Ag6Cu6Sn3Sb in Pmm2; MACE-MPA-0 (machine-learned potential); volume: 17.2 Å³/atom
scheelite-type NaTcO4 in I41/a; PBEsol; volume: 13.7 Å³/atom
AlGa₃P₄ in R3m, 4.5 GPa; PBE; volume: 19.8 Å³/atom
cubic lead titanate, optimization started from an orthorhombic Pmmm cell; SCAN; volume: 12.1 Å³/atom [measured: PbTiO3 (P4mm): volume = 12.68 Å³/atom (298 K, diffraction)]
La2FeCoSi2 in P-4m2, -2.25% biaxial strain in the (001) plane; PET-OMat-S (machine-learned potential); volume: 20.7 Å³/atom
AsInNSc in P3m1; PET-OMat-S (machine-learned potential); volume: 20.8 Å³/atom
LuO₆ScY₂ in P6̄m2; PBEsol; volume: 13.9 Å³/atom
Cu₂KSe₂ in I4/mmm, 1.5 GPa; PBE; volume: 21.3 Å³/atom [measured: Cu2KSe2 (Fmmm) at ambient pressure: volume = 21.91 Å³/atom (diffraction)]
δ-AuSn in P63/mmc, +1% uniaxial strain along [11-20]; r²SCAN; volume: 23.1 Å³/atom [measured: unstrained AuSn (P63/mmc): volume = 22.35 Å³/atom (diffraction)]
BiGa₂SbTe₆ in Pm, uniaxial [010] strain of -0.75%; PBE+D3(BJ); volume: 29.0 Å³/atom
GaAlN2 in P3m1; AM05; volume: 11.0 Å³/atom
MgZnF4 in Cmmm; PBE; volume: 11.8 Å³/atom